The (001) surface of tetragonal MgC₂ in P4₂/mnm was studied in r²SCAN+rVV10, where its ionisation energy equals 6.4 eV.

Within r²SCAN+rVV10, rhombohedral ZnNi₃S₄ in R3m is found to have a formation energy from the elements of -0.5 eV atom⁻¹.

Within r²SCAN+rVV10, triclinic AuSbO₂ in P1̄ is found to have a mass density of 10.01 g/cm³, a formation energy with respect to competing phases of 66 meV/atom, an E_coh per atom of 4.19 eV atom⁻¹ and a DOS at the Fermi level of 0.08 per eV per atom.

Within r²SCAN+rVV10, cubic Au₂S in Pn3̄m is found to have a mass density of 9.77 g/cm³ and an E_coh per atom of 3.60 eV atom⁻¹. Experiment gives it a density of 11 g/cm³ (cubic, 298 K).

C14 Laves phase NbFe2 in P63/mmc (double counting: fixed, bands: pbesol, kelvin: 600) was studied in PBEsol+DMFT at 600 K with a fixed double counting, where its magnetic-ion contribution to the states at the poorer edge of the DMFT gap (0 if there is no gap or a wide band sets it) equals 0.00 %.

rhombohedral MgW₂CoP₄ in R3m was studied in r²SCAN+rVV10, where its average volume per atom equals 15 A^3/atom.

Within r²SCAN+U, tetragonal Mg₇VO₈ in P4/mmm is found to have an energy lowering from the most stable collinear to a spiral spin structure of 0.0 meV per magnetic atom, a departure from collinearity between the closest mutually rotated neighbouring moments in the spiral of 0.00 ° and a magnitude of the spin-spiral wave vector q of 0 ° per nm.

Within r²SCAN+rVV10, trigonal HgAsO₃ in P3̄1m is found to have an average volume per atom of 16 A^3/atom.

The (102) surface of tetragonal TiMnH in P4/mmm was studied in DFT (r2SCAN), where its surface energy γ equals 1.9 J/m2.

The (112) surface of orthorhombic Co₅AlSi₂ in Immm was studied in DFT (PBEsol), where its surface energy γ equals 2.3 J/m2.

The (131) surface of monoclinic HfTi₅C₆ in C2/m was studied in DFT (r2SCAN), where its surface energy γ equals 1.8 J/m2.

Within r²SCAN+U, orthorhombic NiFe₂SiO₆ in Pnma is found to have a site magnetic moment (max.) of 3.85 μB, a magnetic polarization J of 0.00 T and an energetic preference for ferromagnetism over the lowest-lying alternative ordering of -81 meV per magnetic atom.

Within r²SCAN+U, Ca4Mg3FeSi8O24 in P1 is found to have an average volume per atom of 11 A^3/atom.

Within r²SCAN+U, trigonal Y₂AgNiO₅ in P3 is found to have an average volume per atom of 13 A^3/atom.

monoclinic AgMn₂AlTe₄ in C2 (element: Mn) was studied in r²SCAN+U+V (U and V by linear response), where its maximum local magnetic moment (r2SCAN+U+V) equals 4.53 μB.

Within r²SCAN+rVV10, hexagonal Mg₂Pd₂InSb₃ in P6₃mc is found to have an average volume per atom of 23 A^3/atom.

rhombohedral CrZr₂AsSe₄ in R3̄m was studied in r²SCAN+rVV10, where its formation energy from the elements equals -1.1 eV atom⁻¹.

Within DFT (r2SCAN), orthorhombic BaMg₂Sn in Pnma is found to have an average volume per atom of 31 A^3/atom.

Within DFT (r2SCAN), cubic V₃Mn₄Ga in Im3̄m is found to have a mass density of 6.81 g/cm³, a formation energy with respect to competing phases of -2 meV/atom, an E_coh per atom of 3.99 eV atom⁻¹ and a DOS at the Fermi level of 0.36 per eV per atom.

Within DFT (r2SCAN), Ni8Pd in I4/mmm is found to have a magnetic moment per atom of 0.7 μB/atom.

Within DFT (r2SCAN), cubic Rb₂SrBeH₆ in Fm3̄m is found to have a magnetic moment per atom of 0.0 μB/atom.

Within r²SCAN+rVV10, triclinic PtMoO₅ in P1̄ is found to have an average volume per atom of 11 A^3/atom.

rock-salt SnTe was studied in r²SCAN+rVV10, where its average volume per atom equals 32 A^3/atom. Experiment gives it a volume of 31.55 Å³/atom (diffraction).

Within DFT (r2SCAN), monoclinic LaAgRuO₄ in P2₁/c is found to have a site magnetic moment (max.) of 1.21 μB, a magnetic polarization J of 0.00 T, a magnitude of the spin polarization at the Fermi level of 31 % and an energetic preference for ferromagnetism over the lowest-lying alternative ordering of -12 meV per magnetic atom.

trigonal Fe₇Ir₂ in P3̄m1 was studied in DFT (r2SCAN), where its shear modulus equals 86 GPa and its Young's modulus E equals 227 GPa.

Within DFT (r2SCAN), Ti3Mn in Pm-3n is found to have a site magnetic moment (max.) of 3.46 μB, a magnetic polarization J of 0.12 T, a magnitude of the spin polarization at the Fermi level of 24 % and an energetic preference for ferromagnetism over the lowest-lying alternative ordering of 118.8 meV per magnetic atom.

triclinic Au₄S in P1̄ was studied in r²SCAN+rVV10, where its mass density equals 14.25 g/cm³, its formation energy with respect to competing phases equals 41 meV/atom, its E_coh per atom equals 3.66 eV atom⁻¹ and its DOS at the Fermi level equals 0.19 per eV per atom.

Within rev-vdW-DF2, orthorhombic ClF in Cmc2₁ is found to have a mass density of 2.20 g/cm³ and a formation energy with respect to competing phases of 118 meV/atom.

cubic MgCdGe in F4̄3m was studied in r²SCAN+rVV10, where its mass density equals 5.33 g/cm³, its E_coh per atom equals 2.54 eV atom⁻¹ and its DOS at the Fermi level equals 0.035 per eV per atom.

Ti3CrCo4GeSi3 in Pm (double counting: fixed, bands: pbesol, kelvin: 600) was studied in PBEsol+DMFT at 600 K with a fixed double counting, where its magnetic-ion contribution to the states at the poorer edge of the DMFT gap (0 if there is no gap or a wide band sets it) equals 0.00 %.

Within r²SCANh, monoclinic HgTa₄O₁₁ in C2/c is found to have a formation energy from the elements of -2.8 eV atom⁻¹.

Within hybrid DFT (HSE06), monoclinic Li₂₄Zr₆O₁₉(O₂)₅ in Cm is found to have a theoretical E_g of 4.2 eV.